Computed values

formula; space group; functional; V/N [Å3/atom]; measured
sodium bismuth iron oxide NaBiFe₂O₅; P4/mmm; r²SCAN+rVV10; 12.5; -
POCl₂F; P2₁/c; r²SCAN+D4; 21.2; -
cesium tantalum sulfide CsTaS₃; P2₁2₁2₁; GGA-PBEsol; 27.2; -
HoZn₂ intermetallic; Imma; GGA-PBE; 19.8; volume 19.97 Å³/atom (diffraction)
K₃ScP₂O₈; P3̄; r²SCAN+rVV10; 13.7; volume 13.99 Å³/atom (293 K, diffraction)
Mn₂OCl₂; P3̄m1; r²SCAN; 17.6; -
lithium gallium aluminum telluride Li₂GaAlTe₄; I4̄; r²SCAN; 30.1; -
thallium lutetium selenide TlLuSe₂; R3̄m; r²SCAN+rVV10; 27.7; -
LiB₂H₇; I4̄; GGA-PBE; 12.5; -
Zr2Ti3GaSn3; P63/mcm; r²SCAN; 19.5; -
YZn₂ intermetallic; Imma; r²SCAN; 19.7; -
rubidium yttrium fluoride Rb₃YF₆; I4/m; r²SCAN; 20.8; Rb3YF6 (I4/mmm): volume 20.16 Å³/atom (diffraction)
lithium manganese ruthenium chloride LiMnRuCl₆; P312; r²SCAN+U+rVV10; 20.9; -
TiFeCoGa intermetallic; F4̄3m; GGA-PBE; 12.3; -
MgSiF6; P312; HSE; 10.4; -
nickel chromium vanadium oxide NiCrVO₅; C2/c; r²SCAN; 11.6; -
Ca₂SrPN; Pnma; r²SCAN; 22.5; -
CePd₆Bi intermetallic; P4/mmm; r²SCAN; 17.4; -
cesium strontium tin iodide Cs₂SrSnI₆; P4/mmm; r²SCAN+rVV10; 49.4; -
cesium beryllium iridium fluoride CsBeIrF₆; P2₁/m; r²SCAN; 16.6; -
Rh2BiTe; P-6m2; r²SCAN; 20.5; -
silver copper manganese oxide Ag₃Cu₃Mn₂O₁₀; P1̄; r²SCAN+U; 12.5; -
double perovskite WCuBa₂O₆; -; GGA-PBE; 13.9; volume 13.37 Å³/atom (diffraction)
KCrO2; R-3m; r²SCAN; 11.9; volume 11.97 Å³/atom (diffraction)
rubidium potassium palladium selenide RbKPdSe₆; P4₂/m; r²SCAN+rVV10; 28.2; -
In2WO4; I-42d; GGA-PBE; 23.1; -
RbMgAlF6; F-43m; r²SCAN0; 12.7; -
titanium vanadium aluminum silicide TiVAl₅Si; P4/mmm; r²SCAN; 14.7; -
Ba4Ir5Cd; C2/m; r²SCAN; 25.5; -
tungsten iron boride W₂FeB₂; P4/mbm; GGA-PBEsol; 10.3; -
gadolinium beryllium oxide Gd₂Be₂O₅; C2/c; r²SCAN; 10.5; -
copper gold chloride CuAuCl₄; Pccm; r²SCAN+D4; 24.7; -